[PET-OMAD-S (machine-learned potential)] MgZnSSe in R3m, #160: elastic constant C44 = 16.15 GPa
[PBE+D3(BJ)] AuSe2NbO7 in Cmcm, #63: theoretical band gap = 0.59 eV
[GFN1-xTB (tight binding)] HfTi4N5 in R-3m: atomic volume = 9.4 Å³ per atom
[HSE06@PBE] SnGe2Te3 in Cm, #8: theoretical band gap = 0.70 eV
[PBEsol] W2MoN3 in R3, #146, biaxially strained by -0.8% in the (0001) plane: lattice strain Δd/d0 of the (0001) planes = 0.615 %
[LAK] MgNiFe4O8 in R3m (remark: not the ground state): total magnetic moment per atom = 1.57 μB/atom; vs measured: MgNiFe4O8 (alloy, Fd-3m): saturation moment per atom = 0.2132 μB (nanostructure, 5 K, SQUID saturation magnetization)
[r²SCAN] zirconium nitride in P63/mmc, #194, biaxially strained by +2.25% in the (10-10) plane (remark: without LO-TO splitting): maximum zone-center phonon frequency (no LO-TO splitting) = 573 cm⁻¹
[PBE] NbWSSe3 in P3m1, #156: DOS near EF (about ±0.2 eV) = 0.456 states/eV per atom
[GLLB-SC] AlInGa2S6 in R3, #146, under +3.6% shear between [0001] and [1-100]: theoretical band gap = 2.12 eV
[PBEsol] CdZnSSe in Cm, #8: E_f = -0.65 eV/atom
[PBEsol] yttrium tantalate in P-4m2, #115, at p = 4.5 GPa: atomic volume = 11.0 Å³ per atom; vs measured: YTaO4 (P2/c) at ambient pressure: volume = 12.22 Å³/atom (diffraction)
[PET-MAD-S 1.6 (machine-learned potential)] Ge5Si in Imm2, #44, -3% [100] uniaxial strain, lateral dimensions fixed: lowest optical-branch frequency at the BZ center (negative for an imaginary mode) = 79.77 cm⁻¹